According to GGA-PBE, GeTiO3 [Amm2] has a longest Ge bond length in the first coordination shell of 1.937 Å. According to r²SCAN, NbSiC2 [P63mc] has a density of states N(E) averaged over approximately E_F ± 0.2 eV of 0.388 states/eV per atom. According to GGA-PBE, Ag5Cl3I2 [Immm] ((001) biaxial strain, ε = +1%) has an average electron effective mass of 0.21 m0. According to HSE, gray selenium (Se) has a calculated E_g^dir of 1.120 eV. Experimentally, it has a smallest direct gap of 1.95 eV (at an unstated temperature). According to GGA-PBE, Sr2HfTiO6 [Pmm2] ((001) biaxial strain, ε_∥ = +3%, ε_⊥ = 0) has a m_h* (harmonic average over directions) of 1.466 m0. According to GGA-PBE, Cd3In2SiO8 [Cm] has a V/N of 13.7 A^3/atom. According to GGA-PBE, InAlO3 [R3m] has an incompressibility of 180 GPa. At the DFT-LDA level, NaCl-type LiH (+1.5% [110] uniaxial strain) shows a V/N of 7.8 A^3/atom. Experiment gives unstrained LiH (Fm-3m) a volume of 8.16 Å³/atom (diffraction). At the GFN1-xTB (tight binding) level, Al5P2As2Sb [R3m] shows a V/N of 22.1 A^3/atom. According to r²SCAN, Ta3NbO10 [Pmm2] (+4.5% [001] uniaxial strain) has a longest Ta bond length in the first coordination shell of 2.290 Å and a mean ε_trans of -1.353 %. At the GGA-PBEsol level, CuSe [Fm-3m] shows an incompressibility of 106 GPa. At the MACE-MPA-0 (machine-learned potential) level, SrZrO2Se [P4/mmm] shows a V/N of 19.5 A^3/atom. According to GGA-PBE, Ta2IrAl [Pmmm] (cell parameters taken from Ta2CuAl) has a density of states N(E) averaged over approximately E_F ± 0.2 eV of 0.626 states/eV per atom. According to DFT-LDA, Pb2SSe [R-3m] ((0001) biaxial strain, ε = -1.5%) (remark: doubtful: the gap is so narrow that the bands may be crossed or inverted) has a calculated E_g^dir of 0.280 eV. As measured, unstrained PbS0.5Se0.5 (alloy, Fm-3m) has a band gap of 0.33 eV (300 K). According to GGA-PBE, Pt2LiZn [P4/mmm] (remark: without LO-TO splitting) has a highest optical phonon frequency at Γ of 442 cm-1. At the GGA-PBE level, K2PtH6 [Fm-3m] shows an average electron effective mass of 0.59 m0.